Computed values

## BaSrZrMnO₆ (F-43m), parallel magnetic moments
HSE06 results
calculated energy band gap: 3.3 eV

## C₂I₄O₂Pt₂ (C2/c), under 4 GPa pressure
optB88-vdW results
calculated direct band gap: 1.460 eV

## In₃Se₄ (R-3m)
r²SCAN+D3(BJ) results
average volume per atom: 25 Å³/atom

## Sc₄As₂Se₃ (C2/m)
PBE0 results
calculated direct band gap: 1.607 eV

## HfPt2Al (Fm-3m)
HSE06 results
DOS within ~0.2 eV of E_F: 0.425 states/eV per atom
⟨v_F⟩: 7.713 10⁵ m/s

## CsRbAgBi (Ama2)
r2SCAN results
bulk elastic modulus: 14 GPa

## YFe₄Cu₃O₁₂ (Im-3), ↑↑↓↓ spin order
mBEEF results
largest on-site spin moment: 1.106 Bohr magnetons

## MnFe (Pm-3m)
MGGAC results
DOS within ~0.2 eV of E_F: 0.772 states/eV per atom
⟨v_F⟩: 3.829 10⁵ m/s
spin polarization near the Fermi level: 87.49 %
largest on-site spin moment: 3.094 Bohr magnetons

## Hf4ZrMn5 (P4/mmm), spins alternating (110) planes
PBEsol results
remark: doubtful: the reference from which the result counts may be unsound
energy difference ΔE with respect to the ferromagnetically initialised state: 2.42 meV per Mn atom

## Hf2Te3OCl4 (Cm)
r²SCAN-L results
orientationally averaged effective hole mass (harmonic average): 1.975 m0

## LuScSb (I4/mmm)
PBEsol results
mass density: 7.962 g/cc
average nearest-neighbor distance ⟨d_NN⟩: 3.011 Å
unit-cell parameter a: 4.237 Å
lattice parameter c: 15.88 Å
average of the 5 shortest interatomic distances from the Lu site: 3.055 Å

## RuNiSi (P4/nmm)
r2SCAN results
average volume per atom: 12 Å³/atom

## Co₂AuSn (P4/mmm), +2% isotropic strain within the (100) plane
MVS results
net magnetization: 0.7 μB/atom

## CoPd5Si3 (I-4m2)
BEEF-vdW results
formation energy from the elements: -0.5 eV atom⁻¹

## LuTaSe₄ (P2/c)
LDA results
calculated energy band gap: 0.4 eV

## TaNiGa (Cmcm), -3% equibiaxial strain in (010), other strain components zero
r2SCAN results
average nearest-neighbor distance ⟨d_NN⟩: 2.482 Å
minimum distance from Ta to its nearest neighbors: 2.536 Å
distance from tantalum to the furthest atom in its first coordination sphere: 2.873 Å

## lanthanum bismuthide (P4/mmm)
PBEsol+D3 results
DOS within ~0.2 eV of E_F: 0.466 states/eV per atom

## CsKTeF₆ (P312)
SCAN results
calculated energy band gap: 4.5 eV

## galena (PbS) (Fm-3m)
PBEsol+SOC results
remark: doubtful: the gap is so narrow that the bands may be crossed or inverted
calculated energy band gap: 0.1 eV
measured: band gap = 0.41 eV (powder, diffuse reflectance)

## PdTaF₆ (Fm-3m), under 6 GPa pressure
SOGGA results
average volume per atom: 17 Å³/atom

## Zr4NbN4 (I4/m)
vdW-DF3-opt2 results
DOS within ~0.2 eV of E_F: 0.355 states/eV per atom

## TiWMoCo (Imm2), lattice parameters set to TiNbMoCo values
PET-OMat-S (machine-learned potential) results
Voigt–Reuss–Hill shear modulus: 56.99 GPa
Hill-averaged Young's modulus: 153.7 GPa
ν_VRH: 0.348
polycrystalline longitudinal elastic wave velocity v_l: 4.832 km s⁻¹
S-wave velocity of the polycrystalline material: 2.332 km s⁻¹
elastic-constant Debye temperature T_D: 314.3 K

## TiTa6Nb2 (P-3m1)
PET-OMat-S (machine-learned potential) results
remark: without LO-TO splitting
highest phonon wavenumber at q = 0 (without LO–TO splitting): 195 cm-1

## Mo₄Ru₃Co (I4/mmm)
SevenNet-0 (machine-learned potential) results
bulk elastic modulus: 253 GPa

## LiTiPtGa (F-43m)
MACE-MPA-0 (machine-learned potential) results
lowest ω_opt(Γ) (< 0 if imaginary): 164.9 cm-1

## TaAsP (P2/c)
r2SCAN results
unit-cell parameter a: 7.660 Å
cell length b: 6.726 Å
lattice parameter c: 9.119 Å
mass density: 9.331 g/cc
average nearest-neighbor distance ⟨d_NN⟩: 2.516 Å
β (conventional cell): 119.6 degrees

## V2Pd3 (I4/mmm)
PET-MAD-S 1.6 (machine-learned potential) results
c44: 91.77 GPa
ν_VRH: 0.309
polycrystalline longitudinal elastic wave velocity v_l: 5.430 km s⁻¹
S-wave velocity of the polycrystalline material: 2.857 km s⁻¹
elastic-constant Debye temperature T_D: 393.2 K

## ScGe₃S₆H₃ (R3m)
MACE-MPA-0 (machine-learned potential) results
lowest ω_opt(Γ) (< 0 if imaginary): -206.9 cm-1

## CsCl-type iron monoaluminide
EAM (force field) results
average volume per atom: 13 Å³/atom
measured: volume = 12.32 Å³/atom (diffraction)

## Ru₂CoAl₄ (R-3m)
vdW-DF3-opt1 results
average volume per atom: 14 Å³/atom

## gallium(II) sulfide (R-3m), +1.2% strain applied along the [11-20] axis
B3PW91 results
calculated energy band gap: 2.8 eV
measured: GaS (3-layer polytype, R-3m): band gap = 2.55 eV (film, room-temperature photoluminescence)

## Ti2FeCu9 (P4/mmm)
PET-OMat-S (machine-learned potential) results
formation energy from the elements: 0.1 eV atom⁻¹